PbGe₂Te₃ (P-3m1)
functional: GGA-PBE
volume: 29.6 Å³ per atom

14H-SiC, (0001) in-plane biaxial strain of -1.6%
functional: MACE-MPA-0 (machine-learned potential)
volume: 10.3 Å³ per atom
measured: unstrained SiC (P3m1): volume 10.35 Å³/atom (diffraction)

SnCs₂BrI₅ (I4mm)
functional: LDA
volume: 38.8 Å³ per atom

TiZrHfN₃ (P-6m2), (0001) in-plane biaxial strain of -1%
functional: PET-OMAD-S (machine-learned potential)
volume: 10.6 Å³ per atom

SnPb (R-3m), (10-10) in-plane biaxial strain of +1.5%
functional: GGA-PBEsol
volume: 28.5 Å³ per atom

PbSi₅N₈ (Pm)
functional: PET-MAD-S 1.6 (machine-learned potential)
volume: 11.4 Å³ per atom

ordered WS₀.₂₅Se₁.₇₅ (P3m1)
functional: PBE+D3(BJ)
volume: 19.5 Å³ per atom

GaAgCs₂Cl₆ (P-3m1), uniaxially strained by +2.4% along [0001]
functional: SevenNet-l3i5+D3(BJ) (machine-learned potential)
volume: 29.6 Å³ per atom

SnZrSr₂O₆ (P4/mmm), under an applied pressure of 2.5 GPa
functional: MACE-MPA-0 (machine-learned potential)
volume: 14.1 Å³ per atom

ordered Ga₀.₅Al₀.₅As₀.₅Sb₀.₅ (P3m1)
functional: SevenNet-0 (machine-learned potential)
volume: 26.5 Å³ per atom

B1 LiCl
functional: CHGNet 0.3.0 (machine-learned potential)
volume: 17.0 Å³ per atom
measured: volume 17.00 Å³/atom (diffraction)

CuPt-ordered Ga2PAs (R3m), +1.5% uniaxial strain along [11-20]
functional: MACE-MPA-0+D3(BJ) (machine-learned potential)
volume: 21.6 Å³ per atom